DFT results

compound  space group  system  method  remark  result  experiment
LiAgClBr  P4/mmm  -  PBE+D3  without LO-TO splitting  highest zone-center phonon frequency 164 cm⁻¹  -
hexagonal Na₃Sb  No. 194  -  SevenNet-l3i5 (machine-learned potential)  without LO-TO splitting  highest zone-center phonon frequency 181 cm⁻¹  -
ZnSc2O4  Fd-3m  -  DFT-r2SCAN  -  formation energy -3.19 eV per atom  -
zabuyelite (Li2CO3)  C2/c  +2.4% biaxial strain in the (001) plane  HSE06@PBE  -  calculated smallest direct gap 7.219 eV  unstrained Li2CO3 (C2/c): optical gap 7.5 eV (roughly, between 7.1 and 7.6 eV by the onset's assumed shape, at 295 K, by reflection electron energy loss spectroscopy)
Cd₂SeTe  No. 115  -  Stillinger-Weber (force field)  without LO-TO splitting  highest zone-center phonon frequency 242 cm⁻¹  -
CoNiCu₂  No. 65  -  DFT-r2SCAN  doubtful: it includes the strain energy of another functional's geometry  formation energy 0.13 eV per atom  -
W₂Al  No. 136  (110) biaxial strain, ε = +1%  DFT-PBE  -  density of states within about 0.4 eV of the Fermi level 0.543 states/eV per atom; energy relative to the unstrained cell 4.252 meV/atom; mean in-plane stress, positive in tension 4.342 GPa  -
beta-Co  -  -  DFT (LDA)  -  elastic constant C44 183.5 GPa; largest spin moment on one atom 1.483 μB  C44 92 GPa (298 K); Co (cubic close-packed (fcc), nanocrystalline, Fm-3m): ordered moment 1.8 μB (film, 21.6 nm, for Co, 300 K, SQUID magnetometry)
PbSi2CGe2  P3m1  -  DFT-PBE  -  elastic constant C33 85.26 GPa; elastic constant C44 4.01 GPa  -
NbZrO4  P-4m2  -  DFT-PBEsol  -  volume 10.7 Å³ per atom  -
HfSnSe₄  No. 166  at a pressure of 6 GPa  DFT-PBEsol  -  volume 20.7 Å³ per atom  -
γ-MgH₂  No. 60  -  DFT-r2SCAN  -  volume 9.8 Å³ per atom  MgH2 (P42/mnm): volume 10.27 Å³/atom (diffraction)
Al₄HfTiO₁₀  No. 38  (001) biaxial strain, ε = -1.2%  DFT-r2SCAN  -  longest distance from O to its first shell of neighbours 2.208 Å  -
Sc3Al2N5  R-3m  -  DFT-PBE  -  volume 10.3 Å³ per atom  -
K2TaNbO6  R3m  +1.5% biaxial strain in the (0001) plane  DFT-PBE  -  lattice constant a 5.801 Å; lattice constant c 13.94 Å; density 5.493 g/cm³; mean distance to the nearest neighbour 2.093 Å; shortest distance from O to its first shell of neighbours 1.916 Å; longest distance from O to its first shell of neighbours 2.168 Å  -
Na₂Co₂C₂O₇  No. 9  -  DFT-r2SCAN  -  largest spin moment on one atom 2.560 μB  -